Calculated properties

Compound; Space group; System; Functional; Result; expt.
PtSSe; P3m1; -1.5% biaxial strain in the (0001) plane; r2SCAN+rVV10; atomic volume 20 Å³ per atom; -
cubic perovskite SrFeO3; Pm-3m; -1% biaxial strain in the (001) plane; DFT-r2SCAN; calculated band gap 0.0 eV; SrFeO3 (Pm-3m): band gap = 0.0 eV (film, ellipsometry)
C14H18Br2At2N2; P-1; -; DFT-PBEsol; total (electronic + ionic) dielectric constant 5; -
CClN; Pmmn; pressure: 1.5 GPa; r2SCAN+D3(BJ); calculated minimum direct band gap 6.247 eV; -